First-principles data

Crystal, Space group, System, Theory, Result, experimental value
Ca₄Cu₃AgCo₂O₄S₄, "C222, #21", -, GGA-PBEsol, heat of formation -1.38 eV atom⁻¹, -
TaNb₂CrN₂, "P4/nmm, #129", "chromium-site manganese, 1 in 8", PET-OMat-S (machine-learned potential), substitution energy E_sub 0.06 eV, -
HfMoGa₆, "P4/mmm, #123", "hafnium-site titanium, 1 in 4", HSE06 hybrid DFT, density of electronic states g(E) within roughly 0.4 eV on either side of the Fermi level 0.258 states/eV per atom, -
V₄Cr₂Mn₃, "P3̄m1, #164", "(0001) surface, 14.9 Å film", r2SCAN meta-GGA, density of electronic states g(E) within roughly 0.2 eV on either side of the Fermi level 0.773 states/eV per atom, -
BaCaZn, -, "(110) slab, about 11 Å thick", r2SCAN meta-GGA, theoretical band-gap energy 0.00 eV, -
Mo₈Ru, "I4/mmm, #139", "neutral antisite ruthenium on the molybdenum sublattice (next to 8 Mo), 27-atom cell", r2SCAN meta-GGA, average displacement of first-nearest-neighbor atoms away from the defect site 0.015 Å; largest displacement of a host atom 0.031 Å, -
PuOCl, "P4/nmm, #129", -, GGA-PBEsol, cell volume per atom 17.2 Å³/atom, volume 18.22 Å³/atom (diffraction)
Sc3Pd2In3, P-62m, -, PET-MAD-S 1.6 (machine-learned potential), modulus of rigidity (Hill average) 49.74 GPa; Young's modulus E in the Hill approximation 123.1 GPa; C11 151.4 GPa; C12 54.98 GPa; C13 48.33 GPa; C33 108.4 GPa, -